W3ScN6 (P6_3/mcm) | r2SCAN meta-GGA | V/N: 11.9 Å³/atom
VPdKO4 (P-1) | r²SCAN+rVV10 | V/N: 14.6 Å³/atom
Be5CuZr3 (P-62m) | r2SCAN meta-GGA | V/N: 14.0 Å³/atom
AlCd2Mg5TlSe8 (P2_1/m) | r2SCAN meta-GGA | V/N: 27.1 Å³/atom
ZrSb3 (Pmc2_1) | r²SCAN+D4 | V/N: 25.6 Å³/atom
PtCo7 (Fm-3m) | r2SCAN meta-GGA | V/N: 11.6 Å³/atom
arsenic(V) oxide (C2/c) | HSE06 hybrid DFT | V/N: 12.3 Å³/atom [experiment: As2O5 (P212121): volume 12.07 Å³/atom (diffraction)]
Mo2CrNaO8 (C2/c) | r²SCAN+U | V/N: 14.5 Å³/atom
C15 Bi2K | r²SCAN+rVV10 | V/N: 35.3 Å³/atom
Al3CaBO7 (C2) | HSE06 hybrid DFT | V/N: 11.4 Å³/atom
bismuth oxyfluoride (Pbcm) | r²SCAN+D4 | V/N: 14.5 Å³/atom [experiment: BiOF (P4/nmm): volume 14.57 Å³/atom (diffraction)]
Zn7Ni16Tm6 (Fm-3m) | r2SCAN meta-GGA | V/N: 14.2 Å³/atom
TaTl3O4 (Pmn2_1) | HSE06 hybrid DFT | V/N: 23.0 Å³/atom
BiPd (P6_3/mmc) | r2SCAN meta-GGA | V/N: 22.6 Å³/atom [experiment: volume 22.04 Å³/atom (diffraction)]
W2Ru4PdBeB2 (P4/mbm), no spin | r2SCAN meta-GGA | V/N: 11.9 Å³/atom
CeMgZr3N6 (R3m) | r2SCAN meta-GGA | V/N: 14.3 Å³/atom
BaCuInS3 (Cmcm) | r2SCAN meta-GGA | V/N: 22.2 Å³/atom
Sn4In8Zn3MoSb15Se (Cm) | r²SCAN+rVV10 | V/N: 32.4 Å³/atom
MnTiP (Pnma) | r2SCAN meta-GGA | V/N: 12.9 Å³/atom
MnCaF4 (P2_1/c) | DFT (PBEsol) | V/N: 12.6 Å³/atom
ZnLi2F4 (Cmmm) | r2SCAN meta-GGA | V/N: 10.3 Å³/atom
aluminum difluoride (Imma) | r2SCAN meta-GGA | V/N: 13.7 Å³/atom
NiCu16Ca7O32 (P2) | r²SCAN+U | V/N: 10.8 Å³/atom
Sn2KI4Br (I4/mcm) | r2SCAN meta-GGA | V/N: 37.8 Å³/atom
MnLiKAs2O6 (P2_1) | r²SCANh | V/N: 16.0 Å³/atom
Hf4Al4La5Sr3O24 (R3) | r2SCAN meta-GGA | V/N: 12.3 Å³/atom
AlHgPd2 (P4/mmm) | r2SCAN meta-GGA | V/N: 15.9 Å³/atom
Ti2NiO5 (Cmcm) | r²SCAN+U | V/N: 11.3 Å³/atom
FeTcTi2 (R-3m) | r2SCAN meta-GGA | V/N: 14.1 Å³/atom
CsNaTe (P4/nmm) | HSEsol | V/N: 39.1 Å³/atom
Sr7Ta2O12 (P2/c) | r²SCANh | V/N: 15.5 Å³/atom
Sn2Ga2In2ZnHgAs2P6 (P1) | r²SCAN+rVV10 | V/N: 23.8 Å³/atom